DFT results

TaS2, sheet by rev-vdW-DF2 → electron work function 6.14 eV
Mo3Ir [Pm-3n] by r2SCAN → a 4.973 Å, volumetric mass density 12.96 g/cm3, nearest-neighbor distance averaged over all atoms 2.560 Å, average distance between Ir and its 12 nearest neighbours 2.780 Å [experiment: a = 4.973 Å (Cr3Si type (A15))]
tetragonal Ni4GaGeAl2 [P4/mmm], 1:1 superlattice by LDA (remark: doubtful: it includes the strain energy of another functional's geometry) → heat of formation -0.48 eV/atom
ordered GaTe0.5Se0.5, sheet, two monolayers in the same orientation, selenium above tellurium by HSE06@PBE (remark: doubtful) → valence band maximum below the vacuum level 5.08 eV
InS, sheet, bilayer, 180° twist, S on top of In by HSE06@PBE → computed lowest direct band-gap energy E_dir 2.202 eV
SnS2, sheet, untwisted bilayer, S over a subsurface S site of the other layer by PBE+D3(BJ) → a 3.660 Å, nearest-neighbor distance averaged over all atoms 2.580 Å, distance between the outermost atomic planes 8.789 Å, centre-to-centre interlayer spacing 5.826 Å
tetragonal BiMgLi [P4/nmm] by LDA → electronic DOS in a window of about ±0.4 eV centered on the Fermi energy 0.206 states/eV per atom
tetragonal Ni2FeMn [I-4m2] by MACE-MPA-0 (machine-learned potential) (remark: not the ground state) → heat of formation -0.03 eV/atom
ZrSSe, sheet, bilayer, 180° twist, S on top of Se by HSE06@PBE (remark: doubtful) → valence band maximum below the vacuum level 6.25 eV
SnSSe, sheet, two monolayers in the same orientation, selenium above tin by PBE0@PBE → computed energy band gap 2.03 eV
CoCl2, sheet, untwisted bilayer, Cl over a subsurface Cl site of the other layer by PBEsol → EA 5.70 eV
1T-NiTe2 by PBEsol → heat of formation -0.27 eV/atom [experiment: formation enthalpy -21 kcal/mol (298 K)]
RuIr [P4/mmm], 1 + 1 superlattice by r2SCAN → electronic DOS in a window of about ±0.4 eV centered on the Fermi energy 0.892 states/eV per atom, direction-averaged ω_p 10.03 eV, unscreened plasma energy in the basal plane 10.08 eV, Drude plasma energy ħω_p along the c axis 9.950 eV, product of resistivity and electron mean free path, averaged over directions 3.963 10⁻¹⁶ Ω m², basal-plane ρλ 3.911 10⁻¹⁶ Ω m²
inverse perovskite InTi3C by PET-OMAD-S (machine-learned potential) → heat of formation -0.63 eV/atom
orthorhombic AlAgSeS [I2_12_12_1], 1:1 superlattice by PBEsol → volumetric mass density 4.584 g/cm3, nearest-neighbor distance averaged over all atoms 2.361 Å, a 5.683 Å, cell parameter along the b axis 5.841 Å, c-axis length 10.73 Å, average distance between Se and its 4 nearest neighbours 2.506 Å
fcc Pb by PBE → direction-averaged ω_p 9.429 eV, product of resistivity and electron mean free path, averaged over directions 8.038 10⁻¹⁶ Ω m² [experiment: plasma energy 7.36 eV (Drude fit by eye to infrared optical constants)]